DFT results

As4 Ba8 S1 Se1 (space group F-43m) was studied in hybrid DFT (HSE06), where its cell volume per atom equals 44.8 Å³/atom.
Measurements on MgB2 (P6/mmm) find a volume of 9.68 Å³/atom (diffraction). AlB2-type MgB2 (space group P6/mmm) was studied in r²SCAN+rVV10, where its cell volume per atom equals 9.5 Å³/atom.